First-principles data

## dhcp aluminum (P63/mmc, hexagonal), at 6 GPa
PET-OMAD-S (machine-learned potential) results
remark: without LO-TO splitting
top optical phonon: 364 cm⁻¹

## Cu3S2Se2Ta (Cmm2, orthorhombic)
PBEsol results
longest distance from Se to its first shell of neighbours: 2.463 Å

## Ba2CoZnS4 (P4/mmm)
PET-OMat-S (machine-learned potential) results
shear modulus (Hill average): 9.30 GPa
Young's modulus (Hill average): 25.59 GPa
elastic constant C11: 58.23 GPa
elastic constant C12: 30.38 GPa
elastic constant C13: 21.24 GPa
elastic constant C33: 50.52 GPa

## AlIn2Sb3 (P3m1, trigonal)
SevenNet-l3i5+D3(BJ) (machine-learned potential) results
bulk modulus: 44 GPa

## AlGaSe2Te (R3m, rhombohedral)
vdW-DF-C09 results
remark: doubtful: it includes the strain energy of another functional's geometry
energy of formation: -0.54 eV per atom

## Li4CuMnO4 (P2/m)
revPBE results
density of states within about 0.2 eV of the Fermi level: 0.460 states/eV per atom
spin polarisation near the Fermi level: -31.35 %
largest spin moment on one atom: 3.080 μB

## Bi4S3Te3, nanosheet, +2.4% biaxial strain in its plane
MACE-MPA-0 (machine-learned potential) results
energy relative to the unstrained cell: 7.419 meV/atom
mean in-plane stress, positive in tension: 1.527 N/m

## CdSe5Zn4 (I-4m2, tetragonal), -1.2% biaxial strain in the (001) plane
LDA results
hole mass (harmonic mean over directions): 0.188 m_e
energy relative to the unstrained cell: 1.635 meV/atom
mean in-plane stress, positive in tension: -0.953 GPa

## C5Ta3Zr2 (R-3m, rhombohedral)
MACE-MPA-0 (machine-learned potential) results
shear modulus (Hill average): 206.5 GPa
Young's modulus (Hill average): 511.9 GPa
elastic constant C11: 591.8 GPa
elastic constant C12: 184.2 GPa
elastic constant C13: 205.2 GPa
elastic constant C33: 578.6 GPa

## zinc sulphide (P3m1, trigonal)
PBE results
lattice constant a: 3.850 Å
lattice constant c: 50.33 Å
density: 4.007 g/cm³
mean distance to the nearest neighbour: 2.358 Å
shortest distance from S to its first shell of neighbours: 2.357 Å
longest distance from S to its first shell of neighbours: 2.362 Å
measured: ZnS (hexagonal, P63mc): density 4.089 g/cm³ (single crystal, 298 K)

## Mo2N3V (P-6m2, hexagonal)
PBEsol results
density of states within about 0.4 eV of the Fermi level: 0.489 states/eV per atom

## Si7Ta6W (C2/m, monoclinic)
r²SCAN results
density: 10.91 g/cm³
mean distance to the nearest neighbour: 2.502 Å
lattice constant a: 12.02 Å
lattice constant b: 4.730 Å
lattice constant c: 7.934 Å
β of the conventional cell: 98.18 °

## GeSi3Ti4 (P2/m, monoclinic), -1.6% uniaxial strain along [001]
PBEsol results
density of states within about 0.2 eV of the Fermi level: 0.517 states/eV per atom
energy relative to the unstrained cell: 2.301 meV/atom
uniaxial stress, positive in tension: -2.819 GPa

## HfW2TiSi4 (Pmm2), at 10 GPa
PBEsol results
density of states within about 0.2 eV of the Fermi level: 0.388 states/eV per atom

## CSi3 (Cmcm, orthorhombic)
GFN1-xTB (tight binding) results
volume: 16.1 Å³ per atom

## As3In4P (I-42m, tetragonal)
r²SCAN results
mean electron mass: 0.02 electron masses

## Al6Cu3Mn2Re (C2/m, monoclinic), +4.5% uniaxial strain along [001], other dimensions held
PBE results
density of states within about 0.4 eV of the Fermi level: 0.477 states/eV per atom
spin polarisation near the Fermi level: -19.88 %
largest spin moment on one atom: 2.631 μB
energy relative to the unstrained cell: 15.68 meV/atom
uniaxial stress, positive in tension: 7.838 GPa

## Co2FeSn3 (Cmmm, orthorhombic), +1% uniaxial strain along [100]
PBEsol results
theoretical band gap: 0.00 eV

## NbO5Ta (Pm, monoclinic), -1% biaxial strain in the (001) plane
PET-MAD-S 1.6 (machine-learned potential) results
volume: 13.6 Å³ per atom

## lead hafnate (R3m, rhombohedral), -1% biaxial strain in the (0001) plane
HSE06 results
theoretical smallest direct gap: 4.104 eV
measured: unstrained PbHfO3 (perovskite, Pbam): band gap 3.4 eV (optical measurement)

## NbO6RuSr2 (I4/m, tetragonal), +1.6% biaxial strain in the (001) plane, other dimensions held
r²SCAN results
net moment: 0.10 μB per atom

## 1T-SnSe2 (P-3m1), -1% biaxial strain in the (0001) plane
PET-OMat-S+D3(BJ) (machine-learned potential) results
volume: 25.4 Å³ per atom
measured: unstrained SnSe2 (P-3m1): volume 25.74 Å³/atom (diffraction)

## Zr2TiVSi4 (Pmm2), at 3 GPa
LAK results
density of states within about 0.2 eV of the Fermi level: 0.442 states/eV per atom

## BaO6PbTi2 (Pmm2, orthorhombic), -1% uniaxial strain along [001]
r²SCAN results
theoretical smallest direct gap: 2.489 eV